First-principles data

Crystal & Space group & System & Functional & Atomic volume [Å3/atom] & observed \\
\hline
Pd5CoSi3 & #119 & - & PET-OMat-S (machine-learned potential) & 15.0 & - \\
Al2In3P2Sb3 & #160 & - & r2SCAN & 29.0 & - \\
ordered W0.2Mo0.8 & #12 & - & MACE-MPA-0 (machine-learned potential) & 15.7 & - \\
AlInSi2S6 & P312 & - & PBEsol+D3 & 20.0 & - \\
AgGdOSe & #129 & - & PBEsol & 17.9 & - \\
Pd4YCaSi2P2 & #99 & +3% [110] uniaxial strain & LDA & 16.2 & - \\
TiSn3TeSe7 & #8 & - & r2SCAN+D3(BJ) & 26.3 & - \\
double perovskite Mn2NdBaO6 & - & - & MACE-MPA-0 (machine-learned potential) & 12.3 & - \\
GaInAg2SeTe3 & #8 & ordering with Cm symmetry, 67% of pairs unlike & PBEsol & 29.9 & - \\
BaCaV2O7 & C2 & - & HSE06 & 16.3 & - \\
KRbTe5 & #8 & - & PBEsol & 36.7 & - \\
ZrAu2Al & P63/mmc & -1.6% biaxial strain in the (0001) plane & LDA & 17.5 & - \\
Mo8W2Nb & #12 & - & r2SCAN & 15.9 & - \\
Cd4HgSe2Te3 & #160 & - & vdW-DF-C09 & 32.2 & - \\
Co5IrMo2 & #38 & - & PBEsol & 11.7 & - \\
VTi5ZrN7 & R3m & - & PBEsol & 9.5 & - \\
Ti2Ag2ZnF14 & C2/m & - & PBEsol & 13.1 & - \\
CSi2 & #156 & - & PET-MAD-S 1.6 (machine-learned potential) & 12.7 & - \\
IrMnZr & #74 & biaxial ε∥ = +0.75%, (001) plane & PBEsol & 15.6 & - \\
C4H9NS3 & #19 & - & HSE06+D3 & 12.1 & - \\
NiSbO2 & #20 & AFM, alternating (001) planes & PBEsol & 13.3 & - \\
V3Co & Pm-3n & +2% biaxial strain in the (110) plane & PET-OMat-S (machine-learned potential) & 12.8 & - \\
Sn2LuLa2 & #71 & - & r2SCAN+D3(BJ)-ATM & 31.3 & - \\
Sn2OF2 & #137 & - & SevenNet-l3i5 (machine-learned potential) & 18.1 & Sn2OF2 (C2/m): volume 18.87 Å³/atom (diffraction) \\
V2S5 & P21/m & +1% uniaxial strain along [010] & r2SCAN+D3(BJ) & 20.1 & - \\
MoTa2Ti & #225 & - & EAM (force field) & 17.4 & - \\
TiRu8 & I4/mmm & - & PET-MAD-S 1.6 (machine-learned potential) & 13.8 & - \\
Pb3S2Se & #15 & - & GAM & 30.0 & - \\
NdNaO2 & #166 & pressure: 9 GPa & MACE-MPA-0 (machine-learned potential) & 14.2 & - \\
BiCu3Te4 & #121 & - & PBEsol & 27.9 & - \\
WGaBiO6 & #149 & - & LDA & 12.3 & - \\
cubic CaSiO3 perovskite & Pm-3m & -1.5% uniaxial strain along [001] & HSE06 & 9.0 & unstrained CaSiO3 (P-1): volume 12.56 Å³/atom (diffraction) \\